Simulation summary

CuBeO2 (P42/mmc) was studied in r2SCANh, where its theoretical band gap equals 2.56 eV.

Co2Rh3 (P-3m1) was studied in r²SCAN, where its magnetic moment equals 0.00 μB per atom.

LiCl (P63/mmc) was studied in HSE, where its theoretical least direct gap equals 7.74 eV. Measurements on LiCl (rock salt, Fm-3m) find a band gap of 9.4 eV (mostly low-temperature values).

Within r2SCAN+rVV10, Fe3Sb2 (C2/m) is found to have a volume of 17.4 Å³ per atom.

Within revTPSS, WFe2CoP2 (Pmn21) is found to have a largest atomic moment of 1.50 μB, a magnetisation of 0.26 T, a size of the spin polarisation at Fermi level of 20 % and a lead of parallel spins over the best other order of 12 meV per magnetic atom.

Ba2V2Se5 (Pnma) was studied in r²SCAN, where its formation energy equals -1.50 eV per atom.

Within r2SCAN+rVV10, CuFeSe2 (P1) is found to have a volume of 20.8 Å³ per atom. Experimentally, CuFeSe2 (P-42c) has a volume of 21.12 Å³/atom (diffraction).

NbN (P-62m) was studied in GGA-PBEsol, where its shear modulus equals 177.2 GPa and its Young's modulus equals 446 GPa. In the lab, NbN (hexagonal epsilon, P63/mmc) shows a Young's modulus of 510 GPa (ceramic, 300 K, ultrasonic measurements). In the lab, NbN (phase not stated) shows a shear modulus of 156 GPa (isotropic average).

Within r²SCAN, zeta-V2O5 is found to have a density of 3.46 g/cm³, an energy above competing phases of 35 meV/atom and a cohesive energy of 5.79 eV/atom. Experimentally, V2O5 (Pmmn) has a cohesive energy of 5.68 eV per atom (atomization enthalpy at 298 K, from measured heats, thermochemical cycle). Experimentally, V2O5 (orthorhombic, Pmmn) has a density of 3.35 g/cm³ (theoretical density).

Within r²SCAN, Y3ScP4 (Pm-3m) is found to have a volume of 22.0 Å³ per atom.

HfRuTaO7 (P21/c) was studied in r2SCAN+rVV10, where its largest atomic moment equals 1.06 μB, its magnetisation equals 0.00 T and its lead of parallel spins over the best other order equals -150 meV per magnetic atom.

Cr2RuS5 (C2/c) was studied in r2SCAN+rVV10, where its formation energy equals -0.86 eV per atom.

Within r²SCAN, La3YO6 (R-3) is found to have a formation energy of -3.74 eV per atom.

In7Si2 (P-3m1) was studied in r²SCAN, where its magnetic moment equals 0.00 μB per atom.

Within r2SCAN+U, Sc2GaTiO6 (P63/mmc) is found to have a density of 3.65 g/cm³ and an energy above competing phases of 266 meV/atom.

Sr7V8O24 (Pm-3m) was studied in r²SCAN, where its bulk modulus equals 197 GPa.